## Ga3AlO6 [R3], +3.6% uniaxial strain along [11-20], other dimensions held
LDA results
computed Eg^dir: 2.919 eV
experimental value: Al0.5Ga1.5O3 (alloy, monoclinic beta, C2/m): band gap = 5.15 eV (film, XPS energy loss onset)